First-principles data

crystal	space group	case	method	volume [Å³ per atom]	observed
palladium silicide (Pd2Si)	P6_3/mmc, No. 194	at p = 10 GPa	PBE	13.7	Pd2Si (P-62m) at ambient pressure: volume 13.94 Å³/atom (diffraction)